[r2SCAN+rVV10] Cd2SiS4 in Pnma: volume = 21.8 Å³/atom
[r2SCAN+U] Co2ScAl3O8 in R-3m, no. 166: volume = 10.1 Å³/atom
[r2SCAN+rVV10] Cs2O2 in Immm, no. 71: volume = 25.4 Å³/atom; vs expt.: volume = 26.11 Å³/atom (diffraction)
[r2SCAN+rVV10] Rb2CuVSe4 in Fddd, no. 70: volume = 28.7 Å³/atom
[r2SCAN+rVV10] NbO2F in P3_121, no. 152: volume = 14.9 Å³/atom
[r2SCAN] Hf3Cu4Sn4 in Cm, no. 8: volume = 20.7 Å³/atom
[HSEsol] Ag15Cd8ZnGe7BSe32 in P1, no. 1: volume = 25.3 Å³/atom
[r2SCAN] Sc4SeS4 in P-1, no. 2: volume = 19.9 Å³/atom
[r2SCAN+rVV10] SiS2 in Fdd2, no. 43: volume = 23.6 Å³/atom; vs expt.: SiS2 (I-42d): volume = 21.34 Å³/atom (diffraction)
[r2SCAN] Hf6Os4Au3 in I4/mmm: volume = 17.7 Å³/atom
[r2SCAN] La2Rh2Au in Cmmm: volume = 23.2 Å³/atom
[r2SCAN+rVV10] ordered GeTe0.5Se0.5 in R3m, no. 160: volume = 26.0 Å³/atom